Formula & Symmetry & Functional & Formation energy from the elements [eV per atom] & experiment \\
\hline
Y4Ir3 & I-43d, No. 220 & DFT (PBE) & -0.71 & - \\
FeCo2P6 & P21/c, No. 14 & r2SCAN meta-GGA & -0.49 & - \\
AuSeBr & P21/c, No. 14 & r²SCAN+D4 & -0.17 & - \\
Rb2Li3I5 & C2/m, No. 12 & r²SCAN+rVV10 & -1.51 & - \\
FrAlHBr3 & Pnma & HSE06+D3 & -1.27 & - \\
RbAg2As & I41/amd & r2SCAN meta-GGA & -0.18 & - \\
Sr2MnFeO6 & Cc, No. 9 & r²SCAN+U & -2.35 & - \\
vacancy-ordered double perovskite Rb2SnCl6 & - & HSEsol & -1.63 & formation enthalpy = -1529 kJ/mol (powder, 298 K, solution calorimetry) \\
Ga2SeS2 & Imm2, No. 44 & r²SCAN+D4 & -0.77 & - \\
Cs2RbGaF6 & Fm-3m & r2SCAN meta-GGA & -3.07 & - \\
inverse Heusler Fe2RuSi & - & r2SCAN meta-GGA & -0.32 & - \\
Cs2TeO3 & P63cm, No. 185 & r²SCANh & -1.53 & - \\
LiHCO3 & Cc, No. 9 & HSE06 hybrid DFT & -1.58 & - \\
LuCoC & P42/mmc, No. 131 & r2SCAN meta-GGA & -0.39 & - \\
Ra2FeMoO6 & P-6m2, No. 187 & r2SCAN meta-GGA & -2.43 & - \\
Ni3BP & Pnma, No. 62 & r2SCAN meta-GGA & -0.23 & - \\
Li2FeVO4 & Imm2, No. 44 & HSE06 hybrid DFT & -2.25 & - \\
Fe2BeGe2 & Pnma, No. 62 & r2SCAN meta-GGA & 0.04 & - \\
Cs4TiSe4 & P42/nmc, No. 137 & DFT (PBE) & -1.29 & - \\
ZnGeP2 & Pmc21 & HSE06 hybrid DFT & -0.26 & ZnGeP2 (I-42d): formation enthalpy = -96.7 kJ/mol \\
Sr2ZrSnO6 & P21/c, No. 14 & r2SCAN meta-GGA & -3.05 & - \\
NaCuBe2As2 & P4/nmm, No. 129 & HSEsol & -0.30 & - \\
Ba2GdBiO6 & R-3, No. 148 & r2SCAN meta-GGA & -2.63 & - \\
Ra3FeO5 & I422, No. 97 & r2SCAN meta-GGA & -2.40 & - \\
BaCdBiAs & I4/mmm, No. 139 & r2SCAN meta-GGA & -0.78 & - \\
BiMnTe2I & R3m, No. 160 & r²SCAN+rVV10 & -0.47 & - \\
K2PdSe2 & Immm, No. 71 & optB86b-vdW & -0.94 & - \\
Hg3WO6 & R-3 & r2SCAN meta-GGA & -1.00 & - \\
Gd2RhAs2 & P63/mmc & r2SCAN meta-GGA & -1.36 & - \\
CaBeAs2 & P21/m, No. 11 & r2SCAN meta-GGA & -0.79 & - \\
SrMnOS & P63mc, No. 186 & r2SCAN meta-GGA & -2.17 & - \\
Gd4BiAuO4 & Cmmm & r2SCAN meta-GGA & -2.84 & - \\